Calculated properties

DFT-LDA run on ScSbSe₃ (space group Cc) finished: calculated smallest direct gap = 0.928 eV
r2SCAN meta-GGA run on W2Ru3Ni (space group Cm) finished: volume = 14 Å³/atom
r2SCAN meta-GGA run on LaCoIn₅ (space group P4/mmm), under +1.5% shear between [100] and [001] finished: density of states within about 0.2 eV of the Fermi level = 0.369 states/eV per atom, energy relative to the unstrained cell = 0.545 meV/atom, shear stress = 0.499 GPa
optPBE-vdW run on Bi2Te3 (space group P21/m) finished: calculated smallest direct gap = 0.977 eV; vs lab value: Bi2Te3 (R-3m): smallest direct gap = 0.18 eV
HSE06 hybrid DFT run on NbRh (space group Pmma) finished: volume = 15 Å³/atom; vs lab value: NbRh (P4/mmm): volume = 15.38 Å³/atom (diffraction)
r2SCAN meta-GGA run on Ni₂AuSn₂ (space group P3m1) finished: formation energy = -0.2 eV/atom
SevenNet-l3i5+D3(BJ) (machine-learned potential) run on CaSnAs2O8 (space group C2/m) finished: volume = 14 Å³/atom
HISS run on Cs₂Rb₂Mg₄Sb₃As (space group I4mm), at the lattice parameters of Cs₂K₂Mg₄Sb₃As finished: mean electron effective mass = 0.30 m_e